Simulation summary

Pd<sub>2</sub>Sc<sub>3</sub> (No. 123) / r2SCAN / electrons outside the atoms per formula unit 0.21
AuPd<sub>2</sub>Mo (No. 166), Mössbauer signal from 197Au nuclei / r2SCAN / quadrupole splitting (Au) 1.41 mm/s / field gradient Vzz (Au) 13.3 ×10²¹ V/m² / field gradient's asymmetry (Au) 0.00
AuCuF<sub>4</sub> (No. 2), Mössbauer signal from 197Au nuclei / r2SCAN / quadrupole splitting (Au) 1.07 mm/s / field gradient Vzz (Au) 9.12 ×10²¹ V/m² / field gradient's asymmetry (Au) 0.83
alpha-Al2O3 (R-3c), Na on Al's site / DD-RSH-CAM (remark: further charges may be stable; this method failed its lab check on such levels) / transition level above valence band (0/-1) 2.70 eV
Zn<sub>3</sub>IrCa (No. 129) / r2SCAN / field gradient Vzz (Ir) -13.0 ×10²¹ V/m² / field gradient's asymmetry (Ir) 0.00
BaLa2Ru (R3m), 99Ru Mössbauer spectrum / r2SCAN / quadrupole coupling (Ru) -0.37 mm/s / field gradient Vzz (Ru) -4.75 ×10²¹ V/m² / field gradient's asymmetry (Ru) 0.00
GaCr<sub>2</sub>Mo (No. 40) / r2SCAN + spin-orbit coupling / magnetic anisotropy constant 0.21 MJ/m³ / magnetic anisotropy energy 0.036 meV per magnetic atom
AlGaAg<sub>2</sub>O<sub>4</sub> (No. 164), Al-on-Ga antisite, in equilibrium with the host's decomposition products / r2SCAN with HSE06 band edges / formation energy with Fermi level at valence band top (charge 0) -0.04 eV
barium disilicate (No. 15), hole-type charge carriers / HSE06 + spin-orbit coupling (remark: The holes are so heavy that they may hop rather than move in bands, which the calculation assumes) / highest power factor over relaxation time (300 K) 2.9 ×10¹⁰ W/(m K² s) / highest power factor over relaxation time (600 K) 4.6 ×10¹⁰ W/(m K² s)
SrZn2O3 (Immm), Cl on O's site, site 2c at 0.5 0.5 0, in the growth that favours it most / r2SCAN with HSE06 band edges (remark: further charges may be stable) / formation energy with Fermi level at valence band top (charge +1) -0.28 eV
Sn<sub>3</sub>AuNi<sub>4</sub>La<sub>2</sub> (No. 115) / r2SCAN / quadrupole coupling size (Au) 207 MHz / highest NQR line (Au) 103 MHz
ordered AlAs<sub>0.5</sub>P<sub>0.5</sub> (No. 122) / r2SCAN (remark: signs depend on the cell's orientation) / electrons' part of the Pockels coefficient (r41) 1.40 pm/V / electrons' part of the Pockels coefficient (r63) 1.40 pm/V
Ir<sub>2</sub>Rh<sub>2</sub>CoCa<sub>2</sub>B<sub>4</sub> (No. 69), Mössbauer signal from 193Ir nuclei / r2SCAN / quadrupole splitting (Ir) 2.67 mm/s / field gradient Vzz (Ir) 17.2 ×10²¹ V/m² / field gradient's asymmetry (Ir) 0.23
CuP<sub>10</sub> (No. 2), negative charge carriers (e⁻) / HSE06 + spin-orbit coupling / Seebeck coefficient at 300 K (doping 1e+21 per cm³) -35 μV/K
413 MAX phase Ti<sub>4</sub>AlN<sub>3</sub> / r2SCAN + spin-orbit coupling (remark: The undoped crystal's own electrons and holes change the coefficient by 10 μV/K or more up to 10²¹ per cm³ at 300 K, up to 10²¹ at 600 K and up to 10²¹ at 900 K, and the second set's often at heavier doping and lower temperature too. Those values, of which some even have their sign reversed, hang on the overlap, and on giving electrons and holes the same relaxation time. r2SCAN can close a real gap. HSE06 gives these bands no gap) / undoped Seebeck coefficient (c, 300 K) 6 μV/K / undoped Seebeck coefficient (c, 600 K) -1 μV/K / undoped Seebeck coefficient (c, 900 K) -9 μV/K
NpFrF<sub>6</sub> (No. 148) / r2SCAN shifted to the HSE06 gap / refractive index at 589 nm (across c) 1.55 / refractive index at 589 nm (along c) 1.57
wolframite-type indium vanadate, vanadium-on-In antisite / DD-RSH-CAM (remark: further charges may be stable) / transition level above valence band (+1/0) 2.44 eV / transition level below conduction band (+1/0) 1.43 eV
PbSe(100) (Fm-3m) on a MgO(100) (Fm-3m) substrate / r2SCAN+rVV10 with HSE06 band edges (remark: this method missed its lab check) / conduction offset (film less substrate) -4.63 eV
Sb<sub>4</sub>O<sub>5</sub>Br<sub>2</sub> (No. 14), hole-type charge carriers / HSE06 + spin-orbit coupling / highest power factor over relaxation time (with a coefficient of at least 100 microvolt per K, 300 K) 11 ×10¹⁰ W/(m K² s)
HfBaGe<sub>2</sub>O<sub>7</sub> (No. 5) / r2SCAN / rms displacement along one axis at 298 K (Ba) 0.089 Å / rms displacement along one axis at 298 K (Hf) 0.064 Å / rms displacement along one axis at 298 K (Ge) 0.066 Å / rms displacement along one axis at 298 K (O) 0.093 Å
PtEuGe<sub>3</sub> (No. 107) / r2SCAN+U / Neel temperature 12 K / mean field temperature 13 K / Curie Weiss temperature -17 K / magnon bandwidth 1.3 meV [measured: Néel temperature 11 K (by heat capacity, on a single crystal)]
CuPt<sub>8</sub>Ni<sub>2</sub> (No. 12) / r2SCAN + spin-orbit coupling / magnetic anisotropy constant 1.84 MJ/m³ / magnetic anisotropy energy 0.90 meV per magnetic atom / magnetic anisotropy field 17 T / magnetic hardness parameter 5.48 / bound on the energy product 15 kJ/m³
Sr<sub>3</sub>TeS<sub>2</sub> (No. 164) / HSE06 + spin-orbit coupling / undoped Seebeck coefficient with scattering by density of states (900 K) -389 μV/K
SrCaLa2Pt (P4/mmm) / r2SCAN / field gradient Vzz (Pt) -43.2 ×10²¹ V/m² / field gradient's asymmetry (Pt) 0.00